First-principles data

When AgSb2F12 [P-1] is calculated with r2SCAN+rVV10, the transport spin polarization for the optimal current direction is 0.0 %, the maximum altermagnetic splitting ΔE_max is 0.00 eV and the average AM spin splitting is 0.000 eV. We ran r2SCAN meta-GGA on Th₂CO₂ [P3̄m1] and found that its shear modulus μ is 84 GPa and its E is 216 GPa. When LiTl2LuCl6 [Fm-3m] is calculated with HSE06 hybrid DFT, the computed minimum vertical gap between the valence and conduction bands is 5.38 eV. When Cs₃CoF₆ [C2/m] is calculated with r2SCAN+U, the heat of formation is -2.7 eV per atom. When La2NiO4 [Cmce] is calculated with DFT (PBE), the maximum magnetic moment on an individual atom is 1.31 μ_B, the magnetic polarization J is 0.00 T and the energy change from FM to the most stable non-FM ordering is -189 meV per magnetic atom. When it is measured, the ordered moment is 1.7 μB (for Ni, roughly, by neutron diffraction). When Li2ZnSn [F-43m] is calculated with r2SCAN meta-GGA, the heat of formation is -0.4 eV per atom. We ran r2SCAN+U on ferrous niobate [P1] (element: Li) and found that its average binding energy Eb of Li in the voids of the host lattice is 1.81 eV per atom, its mean lithium intercalation potential is 1.81 V, its ΔV/V0 on Li insertion is -1.9 %, its ΔE vs. competing phases (Li-filled host) is 95 meV atom⁻¹ and its largest linear strain of the host on filling with lithium is 1.7 %. We ran r2SCAN meta-GGA on Mn₂SeI₂ [I4̄m2] and found that its heat of formation is -0.9 eV per atom. When CaPb₂Sb₂ [R3̄m] is calculated with r2SCAN+rVV10, the net magnetic moment μ is 0.0 Bohr magnetons per atom. When BeMo₂O₄ [Ima2] is calculated with r2SCAN+U, the heat of formation is -2.1 eV per atom. We ran r2SCAN+rVV10 on RbLuOF₂ [P4/mmm] and found that its heat of formation is -3.6 eV per atom. We ran HSE06 hybrid DFT on CaEu₃Cl₄F₄ [P4mm] and found that its Heyd–Scuseria–Ernzerhof (HSE06) energy gap Eg is 3.21 eV.